Computed values

- BaSrHf₂O₆ in I-42m, biaxially strained by +2% in the (110) plane, cell otherwise fixed: GGA-PBE elastic strain energy 12.82 meV atom⁻¹, half-trace of the in-plane stress tensor (compression negative) 6.957 GPa
- ordered InSe₀.₅S₀.₅ in P-6m2: vdW-DF-C09 (remark: without LO-TO splitting) top zone-centre optical mode 281 1/cm
- SnZrNb₂S₈ in P3m1: DFT-LDA DOS within ~0.4 eV of EF 0.347 states/eV per atom
- B1 ZrC: r2SCAN meta-GGA atomic volume 13.1 Å^3/atom [experiment: volume 12.98 Å³/atom (298 K, diffraction)]
- ordered Sn₀.₈₇₅Si₀.₁₂₅ in P3m1: r2SCAN meta-GGA atomic volume 33.2 Å^3/atom
- Nb₅Mn₅Si₆ in P31m: GGA-PBE cell parameter a 7.237 Å, lattice parameter c 5.063 Å, crystallographic density Dx 6.563 g/cm3, mean nearest-neighbour distance 2.476 Å, minimum first-shell distance around Nb 2.467 Å, distance from niobium to the furthest atom in its first coordination sphere 3.233 Å
- Bh-ordered CoPt: GGA-PBEsol net magnetic moment μ 1.11 μB per atom [experiment: CoPt (L1_0, P4/mmm): saturation moment per atom 0.95 μB (sample only partially ordered, neutron diffraction)]
- zinc-blende GaAs in F-43m: GGA-PBE cell parameter a 5.747 Å, crystallographic density Dx 5.062 g/cm3, mean nearest-neighbour distance 2.489 Å, minimum first-shell distance around As 2.489 Å, distance from arsenic to the furthest atom in its first coordination sphere 2.489 Å [experiment: a = 5.65 Å (zincblende, 298 K), density 5.316 g/cm³ (zincblende, 300 K)]
- In₂BP₃ in P3m1: r2SCAN meta-GGA atomic volume 21.0 Å^3/atom
- Pb₂ZrNbO₆ in P4/mmm: SevenNet-l3i5 (machine-learned potential) wavenumber of the lowest-lying optical phonon at the Brillouin zone centre (negative if imaginary) -105.3 1/cm
- ordered In₀.₂₅Ga₀.₇₅N in Cm: GGA-PBE atomic volume 13.0 Å^3/atom
- CuAu-I-type PtMn, at 10 GPa, starting from the P4/mmm structure: GGA-PBE DOS within ~0.2 eV of EF 0.522 states/eV per atom, spin polarisation of the electronic states near the Fermi level -17.10 %, largest local magnetic moment (spin contribution) 3.731 Bohr magnetons [experiment: PtMn (P4/mmm) at ambient pressure: ordered moment 4.3 μB (powder, for Mn, 295 K, neutron diffraction)]
- anti-K2NiF4-type Ca₄Bi₂O: r2SCAN+rVV10 calculated minimum direct band gap 1.444 eV
- MoSSe in P-6m2: HSE06@PBE calculated band-gap energy 1.21 eV [experiment: MoSSe (P3m1): band gap 1.96 eV (film, 1 layer, 13 K, scanning tunnelling spectroscopy)]
- ordered In₀.₃₇₅Al₀.₆₂₅N in P3m1, uniaxial [0001] strain of +1.5%: PBE0@PBE calculated band-gap energy 2.01 eV
- TiGeSi2N4O2 in P1, -1% uniaxial strain along [010]: GGA-PBE atomic volume 13.7 Å^3/atom